Simulation summary

Q: What does GGA-PBEsol give for ordered Ba0.75Sr0.25O in No. 221?
A: The density is 5.900 g/cm³, the mean distance to the nearest neighbour is 2.707 Å, the lattice constant a is 5.413 Å, the mean distance from Sr to its 6 nearest neighbours is 2.707 Å and the mean distance from Ba to its 6 nearest neighbours is 2.707 Å.

Task: estimate the GGA-PBEsol result for NaLaS2 in R-3m.
Answer: density 3.790 g/cm³, mean distance to the nearest neighbour 2.890 Å, lattice constant a 4.184 Å, lattice constant c 19.59 Å and mean distance from the La site to its 6 nearest neighbours 2.863 Å

Q: What does GGA-PBEsol give for TaHf2C3 in P-3m1?
A: The density is 13.52 g/cm³, the mean distance to the nearest neighbour is 2.260 Å, the lattice constant a is 3.212 Å, the lattice constant c is 7.887 Å and the mean distance from the Hf site to its 6 nearest neighbours is 2.292 Å.

Task: estimate the GGA-PBEsol result for NiAg2Al in No. 216.
Answer: density 8.651 g/cm³, mean distance to the nearest neighbour 2.658 Å, lattice constant a 6.139 Å and mean distance from the Ag site to its 8 nearest neighbours 2.658 Å

Task: estimate the GGA-PBEsol result for zinc-blende ZnO ((001)-plane biaxial strain: +1.5%).
Answer: density 5.674 g/cm³, mean distance to the nearest neighbour 1.978 Å, shortest distance from O to its first shell of neighbours 1.978 Å, longest distance from O to its first shell of neighbours 1.978 Å and strain normal to the (001) plane -2.388 %
As measured, unstrained ZnO (zincite, P63mc) has a density of 5.67 g/cm³.

Q: What does GGA-PBEsol give for antifluorite disodium telluride?
A: The density is 3.031 g/cm³, the mean distance to the nearest neighbour is 3.137 Å, the lattice constant a is 7.245 Å and the mean distance from the Na site to its 4 nearest neighbours is 3.137 Å.
Experimentally, Na2Te (Fm-3m) has a density of 2.9 g/cm³ and a = 7.314 Å (antifluorite).

Task: estimate the GGA-PBEsol result for IrCu in No. 123.
Answer: density 16.44 g/cm³, mean distance to the nearest neighbour 2.625 Å, lattice constant a 2.651 Å, lattice constant c 3.674 Å and mean distance from the Ir site to its 12 nearest neighbours 2.634 Å

Task: estimate the GGA-PBEsol result for CsCl-type MgAu ([001] axis strained uniaxially by -0.8%).
Answer: density 10.61 g/cm³, mean distance to the nearest neighbour 2.823 Å, shortest distance from Mg to its first shell of neighbours 2.823 Å, longest distance from Mg to its first shell of neighbours 2.823 Å and mean transverse strain 0.451 %

Task: estimate the GGA-PBEsol result for chalcopyrite silver thioaluminate in No. 122.
Answer: density 3.995 g/cm³, mean distance to the nearest neighbour 2.324 Å, lattice constant a 5.627 Å, lattice constant c 10.45 Å and mean distance from the S site to its 4 nearest neighbours 2.386 Å
When it is measured, the density is 3.94 g/cm³ (chalcopyrite) and a = 5.69, c = 10.24 Å (experiment).

Q: What does GGA-PBEsol give for NaYO2 in R-3m?
A: The density is 4.361 g/cm³, the mean distance to the nearest neighbour is 2.337 Å, the lattice constant a is 3.388 Å, the lattice constant c is 16.53 Å and the mean distance from the O site to its 6 nearest neighbours is 2.399 Å.
Experiment gives it a = 3.405, c = 16.601 Å (powder XRD).

Task: estimate the GGA-PBEsol result for dimagnesium germanide (Mg2Ge) in No. 140.
Answer: density 3.277 g/cm³, mean distance to the nearest neighbour 2.838 Å, lattice constant a 6.582 Å, lattice constant c 5.671 Å and mean distance from the Mg site to its 15 nearest neighbours 3.274 Å
Experimentally, Mg2Ge (Fm-3m) has a density of 3.09 g/cm³ (298 K).

Task: estimate the GGA-PBEsol result for VNbCB in P3m1.
Answer: density 6.731 g/cm³, mean distance to the nearest neighbour 1.969 Å, lattice constant a 3.227 Å, lattice constant c 4.560 Å and mean distance from the B site to its 7 nearest neighbours 2.153 Å

Task: estimate the GGA-PBEsol result for FeAg3 in Pm-3m (remark: not the ground state).
Answer: density 10.02 g/cm³, mean distance to the nearest neighbour 2.812 Å, lattice constant a 3.977 Å, mean distance from Ag to its 12 nearest neighbours 2.812 Å and mean distance from Fe to its 12 nearest neighbours 2.812 Å

Task: estimate the GGA-PBEsol result for NiGa2 in No. 164.
Answer: density 7.925 g/cm³, mean distance to the nearest neighbour 2.453 Å, lattice constant a 2.837 Å, lattice constant c 5.955 Å and mean distance from the Ga site to its 3 nearest neighbours 2.453 Å

Task: estimate the GGA-PBEsol result for zinc-blende AlP in F-43m (+0.5% biaxial strain in the (001) plane).
Answer: density 2.333 g/cm³, mean distance to the nearest neighbour 2.375 Å, shortest distance from P to its first shell of neighbours 2.375 Å, longest distance from P to its first shell of neighbours 2.375 Å and strain normal to the (001) plane -0.523 %
As measured, unstrained AlP (zincblende, F-43m) has a density of 2.401 g/cm³.

Task: estimate the GGA-PBEsol result for ordered In0.5Sc0.5N in No. 115.
Answer: density 5.253 g/cm³, mean distance to the nearest neighbour 2.110 Å, lattice constant a 3.499 Å, lattice constant c 4.848 Å and mean distance from the Sc site to its 4 nearest neighbours 2.092 Å

Q: What does GGA-PBEsol give for ordered InSb0.25P0.75 in No. 215?
A: The density is 5.076 g/cm³, the mean distance to the nearest neighbour is 2.597 Å, the lattice constant a is 6.041 Å, the mean distance from P to its 4 nearest neighbours is 2.577 Å and the mean distance from Sb to its 4 nearest neighbours is 2.742 Å.

Q: What does GGA-PBEsol give for Mg5Cd in P-62m?
A: The density is 2.997 g/cm³, the mean distance to the nearest neighbour is 3.098 Å, the lattice constant a is 5.426 Å, the lattice constant c is 5.084 Å, the mean distance from Cd to its 12 nearest neighbours is 3.117 Å and the mean distance from Mg to its 12 nearest neighbours is 3.128 Å.

Task: estimate the GGA-PBEsol result for antifluorite Mg2Sn in Fm-3m (+1% biaxial strain in the (001) plane).
Answer: density 3.576 g/cm³, mean distance to the nearest neighbour 2.933 Å, shortest distance from Mg to its first shell of neighbours 2.933 Å, longest distance from Mg to its first shell of neighbours 2.933 Å and strain normal to the (001) plane -0.762 %
When unstrained Mg2Sn (Fm-3m) is measured, the density is 3.53 g/cm³ (298 K).

Q: What does GGA-PBEsol give for BN in F-43m (+3% uniaxial strain along [110])?
A: The density is 3.432 g/cm³, the mean distance to the nearest neighbour is 1.560 Å, the shortest distance from B to its first shell of neighbours is 1.560 Å, the longest distance from B to its first shell of neighbours is 1.589 Å and the mean transverse strain is -0.332 %.
When unstrained BN (c-BN, diamond-like, F-43m) is measured, the density is 3.43 g/cm³.

Task: estimate the GGA-PBEsol result for rock-salt zirconium(IV) carbide ((001)-plane biaxial strain: +2.25%).
Answer: density 6.504 g/cm³, mean distance to the nearest neighbour 2.313 Å, shortest distance from C to its first shell of neighbours 2.313 Å, longest distance from C to its first shell of neighbours 2.387 Å and strain normal to the (001) plane -0.918 %
In experiments on unstrained ZrC (cubic, Fm-3m), the density is 6.56 g/cm³ (theoretical).

Q: What does GGA-PBEsol give for NbTiMo2 in No. 65?
A: The density is 8.714 g/cm³, the mean distance to the nearest neighbour is 2.688 Å, the lattice constant a is 3.178 Å, the lattice constant b is 4.553 Å, the lattice constant c is 8.762 Å and the mean distance from the Ti site to its 8 nearest neighbours is 2.723 Å.

Q: What does GGA-PBEsol give for HfNbSi2 in R-3m?
A: The density is 7.772 g/cm³, the mean distance to the nearest neighbour is 2.579 Å, the lattice constant a is 3.640 Å, the lattice constant c is 18.30 Å and the mean distance from the Si site to its 6 nearest neighbours is 2.597 Å.

Q: What does GGA-PBEsol give for Pt2Ga3 in No. 164?
A: The density is 12.23 g/cm³, the mean distance to the nearest neighbour is 2.524 Å, the lattice constant a is 4.241 Å, the lattice constant c is 5.223 Å and the mean distance from the Pt site to its 11 nearest neighbours is 2.718 Å.
In the lab, it shows a = 4.23, c = 5.18 Å (Ni2Al3 type, X-ray diffraction).